Calculated properties

Sr2HfNbO6 (space group P4/mmm)
functional: DFT-PBEsol
c$_{33}$: 366.0 GPa
c$_{44}$: 68.17 GPa

RuWMo$_{2}$ (space group Fm$\bar{3}$m), on the lattice of NbWMo2
functional: DFT-PBE
bulk modulus: 215 GPa

cubic gallium mononitride, +2.4% uniaxial strain along [001], other dimensions held
functional: GW (G0W0@PBE)
calculated VBM–CBM gap: 2.17 eV
experiment: unstrained GaN (cubic, F-43m): band gap = 3.23 eV (300 K)

Ge$_{2}$Si (space group Imm2), at 2 GPa
functional: GFN1-xTB (tight binding)
lowest optical phonon frequency at Γ (imaginary shown as negative): 67.28 cm-1

FeCdIn8 (space group C222), +1.8% shear strain between [010] and [100]
functional: DFT-PBEsol
electronic density of states near the Fermi level (within about 0.2 eV): 0.569 states/eV per atom
spin polarisation in the vicinity of the Fermi level: -29.05 %
highest spin magnetic moment among all atomic sites: 1.753 μB
energy difference ΔE with respect to the unstrained lattice: 0.360 meV/atom
τ: 0.228 GPa

CsSbNb2O7 (space group P4/mmm)
functional: MACE-MPA-0 (machine-learned potential)
remark: without LO-TO splitting
highest optical phonon frequency at Γ: 867 cm-1

BaTiO$_{3}$ (barium titanium oxide) (space group Amm2)
functional: GW (G0W0@PBE)
calculated min. direct gap: 4.391 eV
experiment: BaTiO3 (tetragonal, P4mm): smallest direct gap = 3.05 eV (single crystal, 298 K, from k^2 extrapolation, optical absorption edge)

B2 VMn
functional: PET-OMat-S (machine-learned potential)
mean atomic volume: 11.9 Å^3/atom
experiment: volume = 12.19 Å³/atom (diffraction)